DFT results

Ni2MnIn [Fm-3m], -0.8% biaxial strain in the (001) plane by GGA-PBEsol → net moment 1.06 μB/atom; vs measured: unstrained Ni2MnIn (Fm-3m): saturation moment per atom = 1.143 μB (low-temperature magnetization)
L12 Ni<sub>3</sub>Pt, on the lattice of PtCu3 by r²SCAN → net moment 0.74 μB/atom; vs measured: unstrained Ni3Pt (Cu3Au type, Pm-3m): saturation moment per atom = 0.415 μB (0 K, ordered state)
hexagonal Ni<sub>6</sub>Ta<sub>7</sub>C<sub>8</sub> [P6/m] by GGA-PBE → net moment 0.00 μB/atom
Ca2PbV2O8 [R3m] by PBE+U → net moment 0.00 μB/atom